Computed values

Measurements on Re3B (Cmcm) find a volume of 12.21 Å³/atom (diffraction). Calculations on Re3B in No. 63 with DFT (PBE) yield an average volume per atom of 12.5 Å³/atom.
With r2SCAN meta-GGA, we obtain for ordered Zn0.5Hg0.5S0.5Se0.5 in No. 156 (P = 1 GPa) an average volume per atom of 24.0 Å³/atom.
With MACE-MPA-0 (machine-learned potential), we obtain for CaPbO2 in No. 51 an average volume per atom of 17.1 Å³/atom.
With DFT (PBE), we obtain for GaAlNSb in No. 160 an average volume per atom of 19.8 Å³/atom.
Calculations on zinc-blende aluminum phosphide in No. 216 (P = 1.5 GPa) with GFN1-xTB (tight binding) yield an average volume per atom of 21.1 Å³/atom.
In experiments on HgCl2 (Pnma), the volume is 27.37 Å³/atom (diffraction). With rev-vdW-DF2, we obtain for mercuric chloride in No. 166 an average volume per atom of 25.9 Å³/atom.
With DFT (PBEsol), we obtain for Sr3V2O5Br2 in No. 139 an average volume per atom of 16.4 Å³/atom.
Measurements on unstrained NaSn2As2 (R-3m) find a volume of 25.55 Å³/atom (diffraction). With DFT (PBEsol), we obtain for NaSn2As2 in No. 166 (+1.2% uniaxial strain parallel to [1-100]) an average volume per atom of 25.5 Å³/atom.
Calculations on InAlBi2 in P-4m2 (+1.6% biaxial strain in the (001) plane) with rSCAN yield an average volume per atom of 36.1 Å³/atom.
Calculations on CdZn5Se3Te3 in P3m1 with r²SCAN+rVV10 yield an average volume per atom of 26.2 Å³/atom.
Calculations on ordered In0.5GaAl0.5O3 in No. 146 (biaxially strained by +1.2% in the (0001) plane) with DFT (PBEsol) yield an average volume per atom of 10.3 Å³/atom.
With PBE+D3(BJ), we obtain for ordered SnSe1.5Te0.5 in No. 156 an average volume per atom of 26.5 Å³/atom.
With PBE+D3(BJ), we obtain for RbGeBr2I in No. 123 an average volume per atom of 35.4 Å³/atom.
Calculations on copper(I) fluoride in No. 139 with SevenNet-l3i5 (machine-learned potential) yield an average volume per atom of 11.9 Å³/atom.
Experiment gives YAlO3 (P63/mmc) a volume of 12.34 Å³/atom (diffraction). Calculations on cubic perovskite yttrium orthoaluminate with DFT (PBE) yield an average volume per atom of 10.3 Å³/atom.
Calculations on ordered CdS0.5Se0.5 in No. 24 with DFT-LDA yield an average volume per atom of 25.9 Å³/atom.